Simulation summary

When LiLa₄AuO₈ (space group Cmmm) is calculated with r2SCAN, the Bader partial charge averaged over Li sites is 0.91 e, the Bader partial charge averaged over La sites is 2.11 e, the Bader partial charge averaged over Au sites is 0.98 e and the Bader partial charge averaged over O sites is -1.29 e. We ran r2SCAN on SrMn₂Pt₃ (space group P6/mmm) and found that its Bader partial charge averaged over Sr sites is 1.43 e, its Bader partial charge averaged over Mn sites is 0.81 e and its Bader partial charge averaged over Pt sites is -1.02 e. We ran r2SCAN on Y₂ScAl₂ (space group P4/mbm) and found that its reflection dip wavelength λ_dip is 510 nm and its reflectivity at the dip wavelength is 42 %. We ran r²SCAN+rVV10 on C₃₄H₃₈N₄O₂ (space group P1̄) and found that its me* (6° from [100]) is 2.7 m0 and its me* (5° from [001]) is 20 m0. We ran r2SCAN on Fr₂NaGaF₆ (space group R3̄m) and found that its basal-plane hole effective mass is 8.6 m0 and its hole effective mass along [001] is 23 m0. We ran r2SCAN on LaMg₂PtAu (space group I4mm) and found that its Bader partial charge averaged over La sites is 1.62 e, its Bader partial charge averaged over Mg sites is 1.49 e, its Bader partial charge averaged over Pt sites is -2.49 e and its Bader partial charge averaged over Au sites is -2.11 e. When Ce₂PmSmN₄ (space group P2/m) is calculated with r2SCAN (remark: 4f levels left out), the calculated band gap is 0.0 eV. When MnSb₂O₄ (space group P4₂/mbc) is calculated with r²SCAN+U, the bulk modulus B0 is 47 GPa. We ran r2SCAN on Co₃Al₂Si (space group P4/mmm) and found that its lightness in the CIE L*a*b* color space is 70, its a* coordinate in CIELAB color space is -1, its CIELAB b* (+ yellow, − blue) is 0.00 and its C* is 2. We ran r2SCAN on CaZrNi₁₀ (space group Pmmm) and found that its volume is 13 Å^3/atom. When K4AuBr3 (space group Cmmm) is calculated with r²SCAN+rVV10, the K–Br nearest-neighbor distance is 3.26 Å and the K–Au nearest-neighbor distance is 3.29 Å. When Au₃Sb₂ (space group P3̄m1) is calculated with r2SCAN, the bare intraband plasma frequency ħω_p is 6.81 eV, the minimum unscreened ħω_p over polarizations is 6.11 eV, the lowest-energy plasmon is 10.03 eV, the Q_LSP (−ε′/ε″) at 633 nm is 0.70, the fraction of incident sunlight absorbed by an opaque specimen is 24 % and the visible light transmission (VLT) through a 10 nm film is 15 %. In experiments on LaYS3 (P21/m), the band gap is 2.0 eV (at an unstated temperature). When LaYS₃ (space group Pnma) is calculated with HSE06, the calculated min. direct gap is 1.62 eV and the calculated SOC-corrected band gap is 1.61 eV. When Y₂NiPdO₆ (space group P2₁/c) is calculated with r²SCAN+U, the C46 is 3.6 GPa. When Eu5(PO4)3Cl (space group P63/m) is calculated with HSE06, the calculated min. direct gap is 2.97 eV. When Ni₅In₃Sn₂ (space group Cmcm) is calculated with r2SCAN, the absorption cross section per unit volume of a small sphere in water from 400 to 700 nm is 15 μm²/μm³ and the absorption cross section per unit volume of a small sphere in water from 700 to 1350 nm is 7.1 μm²/μm³.